First-principles data

## CoCuAl5 (Cm, monoclinic), (010) plane strained biaxially by +0.5%
LDA results
theoretical Eg: 0.0 eV

## Hf3Ta2Se8Te2 (P3m1, trigonal), pressurized to 1.5 GPa
PBEsol results
theoretical Eg: 0.0 eV

## GeSi3 (Imm2, orthorhombic)
HSE06@PBE results
theoretical Eg: 0.9 eV

## MoSSe (P63mc), +0.8% uniaxial strain along [1-100]
GW (G0W0@PBE) results
remark: doubtful
theoretical Eg: 1.2 eV
measured: MoSSe (P3m1): optical gap 1.78 eV (film, 1 layer, 0 K, photoluminescence of the neutral exciton)

## Ca3CTe (Pm-3m, cubic), -0.75% uniaxial deformation along [001]
PBE0 results
theoretical Eg: 0.0 eV

## CdZnSe2 (R3m, rhombohedral)
PBE results
theoretical Eg: 0.8 eV
measured: CdZnSe2 (alloy, F-43m): band gap 2.1 eV (experimental value quoted from Adachi's 2009 compilation)

## Al2NP (R3m, rhombohedral), (0001)-plane biaxial strain: +3%, cell clamped out of plane
r2SCAN results
theoretical Eg: 0.0 eV

## zinc-blende AlAs, uniaxial ε_[001] = +4.5%, ε⊥ = 0
PBEsol results
theoretical Eg: 1.3 eV
measured: unstrained AlAs (zincblende, F-43m): band gap 2.15 eV (300 K, indirect)